Ga4AlP2As3 (R3m, no. 160), (11-20) surface plane, slab thickness = 5.9 Å
functional: PBEsol
electron affinity: 5.00 eV

BAs (boron arsenide) (P6_3/mmc, no. 194), 2D sheet, 2-layer stack
functional: HSEsol
electron affinity: 4.68 eV

alpha-Ga2O3 (R-3c), (0001) surface, 9.0 Å film
functional: revPBE
electron affinity: 3.79 eV
observed: Ga2O3 (C2/m): electron affinity 4 eV

GeSe (germanium monoselenide), 2D sheet
functional: PBEsol
electron affinity: 3.51 eV

ZnSe (zinc(II) selenide), (110) surface plane, slab thickness = 5.9 Å
functional: revPBE
electron affinity: 3.52 eV
observed: electron affinity 4.12 eV ((110) face, photoemission ionisation energy minus band gap)

BiSbI6 (R3, no. 146), 2D sheet, 2-layer stack
functional: revPBE+D3
electron affinity: 3.54 eV

Pb5S4Te (C2/m), (110) surface, 8.2 Å film
functional: PBE
electron affinity: 3.48 eV

ordered Sn0.5Ge0.5 (R-3m, no. 166), (0001) surface plane, H-terminated 14.1 Å slab
functional: RPBE
electron affinity: 4.17 eV

PbC2O4 (lead oxalate) (P-1, no. 2), 2D sheet, 2-layer stack
functional: HSE06@PBE
electron affinity: 2.32 eV

AgInS2 (Pna21), (010) surface, 12.3 Å film
functional: LDA
electron affinity: 5.04 eV

TlBiSe2 (thallium bismuth selenide) (R-3m, no. 166), (11-20) surface plane, slab thickness = 10.8 Å
functional: PBE
electron affinity: 4.30 eV

HfSnO4 (I4_1md, no. 109), (110) surface plane, slab thickness = 9.6 Å
functional: PBEsol
electron affinity: 5.52 eV

GaAl2As2P (Cm, no. 8), (010) surface plane, slab thickness = 6.0 Å
functional: PBE
electron affinity: 4.96 eV

ZrSiC2 (P3m1, no. 156), (11-20) surface plane, slab thickness = 6.6 Å
functional: LDA
electron affinity: 3.95 eV

KNaLi2Te2 (Pmma, no. 51), (110) surface plane, slab thickness = 9.3 Å
functional: PBE+D3(BJ)
electron affinity: 2.19 eV

Ba3Cd2As4 (C2/m, no. 12), (010) surface plane, slab thickness = 4.7 Å
functional: PBE
electron affinity: 2.46 eV

ordered W0.5Mo0.5S2 (Pmma, no. 51), 2D sheet, thickness 1 layer
functional: HSE06@PBE
electron affinity: 3.62 eV

Rb2SnO2 (P2_12_12_1, no. 19), (100) surface plane, slab thickness = 11.8 Å
functional: HSE06+D3(BJ)
electron affinity: 0.79 eV

rock-salt tin monotelluride (Fm-3m, no. 225), (001) surface plane, slab thickness = 9.4 Å
functional: HSE06
electron affinity: 3.68 eV
observed: SnTe (Fm-3m): electron affinity 4.2 eV (8e+20 carriers per cm³, from Al-Al2O3-SnTe junction, tunnelling)

Bi2Te2S (R-3m, no. 166), 2D sheet, 2-layer stack
functional: r²SCAN+rVV10
electron affinity: 4.51 eV

rock-salt strontia, (110) surface plane, slab thickness = 3.6 Å
functional: r2SCAN
electron affinity: 0.99 eV
observed: SrO (Fm-3m): electron affinity 1 eV

CaO (calcia), (001) surface plane, slab thickness = 9.6 Å
functional: HSE06@PBE
electron affinity: 1.01 eV
observed: CaO (Fm-3m): electron affinity 1 eV

ordered CdSe0.5Te0.5 (P3m1, no. 156), (11-20) surface plane, slab thickness = 8.9 Å
functional: LDA
electron affinity: 4.35 eV

ordered InP0.5Sb0.5 (P3m1, no. 156), (11-20) surface plane, slab thickness = 6.6 Å
functional: r²SCAN+rVV10
electron affinity: 4.37 eV